1. Na3AgCl6 (P21/c, #14): r2SCAN+rVV10 mean atomic volume 23.3 Å³/atom
2. Pr2OCl3 (C2/m, #12): r2SCAN+rVV10 mean atomic volume 24.5 Å³/atom
3. ScCmSe3 (Cmcm, #63): r²SCAN mean atomic volume 24.3 Å³/atom
4. Hf3FeSn (P21/m, #11): r²SCAN mean atomic volume 20.2 Å³/atom
5. ZnGaAl2 (P4/mmm, #123): r²SCAN mean atomic volume 15.8 Å³/atom
6. BaSc2S3 (P-3m1, #164): r²SCAN mean atomic volume 21.5 Å³/atom
7. Rb2TaNbO6 (Fm-3m, #225): r²SCAN mean atomic volume 13.2 Å³/atom
8. La5C2Cl9 (P-1, #2): r²SCAN mean atomic volume 25.0 Å³/atom [observed: volume 24.48 Å³/atom (diffraction)]